Calculated properties

ZrTiN2 (P-6m2, No. 187)
functional: PBEsol
D_calc: 6.574 g/cm^3
mean nearest-neighbour distance: 2.175 Å
cell parameter a: 3.046 Å
c: 5.252 Å
average of the 6 shortest interatomic distances from the Ti site: 2.154 Å

W2PdB2 (Immm, No. 71)
functional: PBEsol
D_calc: 14.72 g/cm^3
mean nearest-neighbour distance: 2.069 Å
cell parameter a: 3.218 Å
cell length b: 4.752 Å
c: 7.315 Å
average of the 4 shortest interatomic distances from the Pd site: 2.198 Å

Cu2O (Pn-3m), -1.5% biaxial strain in the (001) plane
functional: PBEsol
D_calc: 6.295 g/cm^3
mean nearest-neighbour distance: 1.831 Å
shortest center-to-vertex distance in the O coordination polyhedron: 1.831 Å
distance from O to its farthest first-shell neighbor: 1.831 Å
out-of-plane strain normal to (001): 2.656 %
expt.: unstrained Cu2O (Pn-3m): density = 6.1 g/cm³

NbMo (P4/nmm), 2 + 2 superlattice
functional: PBEsol
D_calc: 9.612 g/cm^3
mean nearest-neighbour distance: 2.747 Å
cell parameter a: 3.190 Å
c: 6.414 Å
mean Mo–neighbor distance (8 nearest neighbors): 2.747 Å
mean Nb–neighbor distance (8 nearest neighbors): 2.788 Å

NbTaC2 (P4/nmm, No. 129)
functional: PBEsol
D_calc: 11.27 g/cm^3
mean nearest-neighbour distance: 2.212 Å
cell parameter a: 3.142 Å
c: 8.896 Å
average of the 6 shortest interatomic distances from the Nb site: 2.226 Å

HfTa3B8 (P6/mmm, No. 191)
functional: PBEsol
D_calc: 12.15 g/cm^3
mean nearest-neighbour distance: 2.000 Å
cell parameter a: 6.196 Å
c: 3.320 Å
mean Hf–neighbor distance (12 nearest neighbors): 2.446 Å
mean Ta–neighbor distance (12 nearest neighbors): 2.438 Å

RuRhAl2 (P4/mmm, No. 123), superlattice period 2 + 2
functional: PBEsol
D_calc: 8.148 g/cm^3
mean nearest-neighbour distance: 2.558 Å
cell parameter a: 2.972 Å
c: 11.90 Å
mean Ru–neighbor distance (8 nearest neighbors): 2.562 Å
mean Rh–neighbor distance (8 nearest neighbors): 2.589 Å

zinc-blende gallium phosphide, (001) plane strained biaxially by -0.5%
functional: PBEsol
D_calc: 4.184 g/cm^3
mean nearest-neighbour distance: 2.350 Å
shortest center-to-vertex distance in the P coordination polyhedron: 2.350 Å
distance from P to its farthest first-shell neighbor: 2.350 Å
out-of-plane strain normal to (001): 0.403 %
expt.: unstrained GaP (cubic -43m, F-43m): density = 4130 kg/m³

SrAg2Sn2 (I4/mmm, No. 139)
functional: PBEsol
D_calc: 7.229 g/cm^3
mean nearest-neighbour distance: 2.914 Å
cell parameter a: 4.654 Å
c: 11.47 Å
average of the 5 shortest interatomic distances from the Sn site: 2.761 Å
expt.: a = 4.67, c = 11.73 Å (diffraction)

zinc-blende mercury selenide
functional: PBEsol
D_calc: 7.998 g/cm^3
mean nearest-neighbour distance: 2.661 Å
cell parameter a: 6.146 Å
average of the 4 shortest interatomic distances from the Se site: 2.661 Å
expt.: density = 8.25 g/cm³ (300 K), a = 6.08 Å (zincblende)

Cs3Br2Cl (P-3m1, No. 164)
functional: PBEsol
D_calc: 4.460 g/cm^3
mean nearest-neighbour distance: 3.603 Å
cell parameter a: 5.925 Å
c: 7.273 Å
mean Cl–neighbor distance (8 nearest neighbors): 3.619 Å
mean Br–neighbor distance (8 nearest neighbors): 3.638 Å

HfMoC2 (P-4m2, No. 115)
functional: r2SCAN
D_calc: 8.780 g/cm^3
mean nearest-neighbour distance: 2.059 Å
cell parameter a: 3.411 Å
c: 4.853 Å
average of the 4 shortest interatomic distances from the Mo site: 2.023 Å

Ir3Rh (P-6m2)
functional: PBEsol
D_calc: 20.19 g/cm^3
mean nearest-neighbour distance: 2.694 Å
cell parameter a: 2.711 Å
c: 8.780 Å
average of the 12 shortest interatomic distances from the Ir site: 2.704 Å

ZrVN (P4/nmm, No. 129)
functional: PBEsol
D_calc: 6.922 g/cm^3
mean nearest-neighbour distance: 2.088 Å
cell parameter a: 3.206 Å
c: 7.288 Å
average of the 5 shortest interatomic distances from the Zr site: 2.266 Å

A15 V3Sn (Pm-3n, No. 223)
functional: PBEsol
D_calc: 7.662 g/cm^3
mean nearest-neighbour distance: 2.523 Å
cell parameter a: 4.901 Å
average of the 12 shortest interatomic distances from the Sn site: 2.740 Å
expt.: a = 4.96 Å (X-ray diffraction)

TlScSe2 (I4/mcm)
functional: r2SCAN
D_calc: 5.845 g/cm^3
mean nearest-neighbour distance: 2.816 Å
cell parameter a: 8.142 Å
c: 6.982 Å
average of the 4 shortest interatomic distances from the Sc site: 2.590 Å

L12 YPt3
functional: PBEsol
D_calc: 16.70 g/cm^3
mean nearest-neighbour distance: 2.873 Å
cell parameter a: 4.062 Å
average of the 12 shortest interatomic distances from the Pt site: 2.873 Å
expt.: a = 4.075 Å (ordered Cu3Au type)

IrHg2 (P4/mmm, No. 123)
functional: PBEsol
D_calc: 15.53 g/cm^3
mean nearest-neighbour distance: 2.748 Å
cell parameter a: 4.642 Å
c: 2.944 Å
average of the 10 shortest interatomic distances from the Ir site: 2.788 Å

NaAs3 (R-3m, No. 166)
functional: PBEsol
D_calc: 3.112 g/cm^3
mean nearest-neighbour distance: 2.447 Å
cell parameter a: 5.147 Å
c: 17.29 Å
average distance from the As site to its first coordination shell: 2.250 Å

calcium disilicide (CaSi2) (I4/mmm, No. 139)
functional: PBEsol
D_calc: 2.409 g/cm^3
mean nearest-neighbour distance: 2.447 Å
cell parameter a: 4.081 Å
c: 7.967 Å
average distance from the Si site to its first coordination shell: 2.237 Å
expt.: CaSi2 (C12, R-3m): density = 2.5 g/cm³

cubic F2Pb
functional: PBEsol
D_calc: 7.958 g/cm^3
mean nearest-neighbour distance: 2.552 Å
cell parameter a: 5.893 Å
average of the 4 shortest interatomic distances from the F site: 2.552 Å
expt.: density = 7.79 g/cm³ (fluorite, single crystal, 300 K, X-ray density), a = 5.954 Å (fluorite or antifluorite type)

CaCd2Sb2 (P-3m1, No. 164)
functional: PBEsol
D_calc: 6.035 g/cm^3
mean nearest-neighbour distance: 2.933 Å
cell parameter a: 4.641 Å
c: 7.499 Å
average of the 6 shortest interatomic distances from the Ca site: 3.208 Å
expt.: a = 4.649, c = 7.597 Å (diffraction)

smithsonite (zinc carbonate) (R-3c, No. 167)
functional: PBEsol
D_calc: 4.455 g/cm^3
mean nearest-neighbour distance: 1.456 Å
cell parameter a: 4.665 Å
c: 14.88 Å
mean Zn–neighbor distance (6 nearest neighbors): 2.105 Å
expt.: density = 4.3 g/cm³ (smithsonite), a = 4.653 Å (smithsonite)

chernovite-(Y) (yttrium arsenate)
functional: PBEsol
D_calc: 4.815 g/cm^3
mean nearest-neighbour distance: 1.805 Å
cell parameter a: 7.064 Å
c: 6.298 Å
average of the 4 shortest interatomic distances from the As site: 1.709 Å
expt.: density = 4.866 g/cm³ (chernovite, single crystal, calculated from X-ray cell), a = 7.044, c = 6.248 Å (zircon)

TaV3 (Fm-3m)
functional: PBEsol
D_calc: 9.761 g/cm^3
mean nearest-neighbour distance: 2.642 Å
cell parameter a: 6.101 Å
mean V–neighbor distance (8 nearest neighbors): 2.642 Å
mean Ta–neighbor distance (8 nearest neighbors): 2.642 Å

LaYRu4Si4 (Cmmm, No. 65)
functional: PBEsol
D_calc: 7.364 g/cm^3
mean nearest-neighbour distance: 2.530 Å
cell parameter a: 5.896 Å
cell length b: 9.654 Å
c: 5.898 Å
mean La–neighbor distance (18 nearest neighbors): 3.243 Å

KLaTe2 (R-3m, No. 166)
functional: PBEsol
D_calc: 4.773 g/cm^3
mean nearest-neighbour distance: 3.284 Å
cell parameter a: 4.646 Å
c: 24.19 Å
average of the 6 shortest interatomic distances from the Te site: 3.362 Å
expt.: a = 4.666 Å (single crystal, single-crystal X-ray diffraction)

NaYSe2 (R-3m, No. 166)
functional: PBEsol
D_calc: 4.488 g/cm^3
mean nearest-neighbour distance: 2.886 Å
cell parameter a: 4.088 Å
c: 20.70 Å
average of the 6 shortest interatomic distances from the Na site: 3.004 Å
expt.: a = 4.118, c = 20.82 Å (α-NaFeO2 type, hexagonal axes)

BaSr3F8 (Pm-3m)
functional: PBEsol
D_calc: 4.554 g/cm^3
mean nearest-neighbour distance: 2.524 Å
cell parameter a: 5.861 Å
mean Sr–neighbor distance (8 nearest neighbors): 2.516 Å
mean Ba–neighbor distance (8 nearest neighbors): 2.606 Å

NaCl-type zinc telluride
functional: PBEsol
D_calc: 7.108 g/cm^3
mean nearest-neighbour distance: 2.825 Å
cell parameter a: 5.650 Å
minimum Zn–neighbor distance d_min: 2.825 Å
expt.: ZnTe (cubic, F-43m): density = 5.636 g/cm³ (single crystal, 298 K)

CaMg3S4 (Pm-3m, No. 221)
functional: PBEsol
D_calc: 2.664 g/cm^3
mean nearest-neighbour distance: 2.659 Å
cell parameter a: 5.318 Å
mean Ca–neighbor distance (6 nearest neighbors): 2.659 Å
mean Mg–neighbor distance (6 nearest neighbors): 2.659 Å

LaIn3 (Pm-3m, No. 221), [110] axis strained uniaxially by +4.5%
functional: PBEsol
D_calc: 7.545 g/cm^3
mean nearest-neighbour distance: 3.300 Å
shortest center-to-vertex distance in the In coordination polyhedron: 3.300 Å
distance from In to its farthest first-shell neighbor: 3.477 Å
avg. transverse strain ε_T: -1.154 %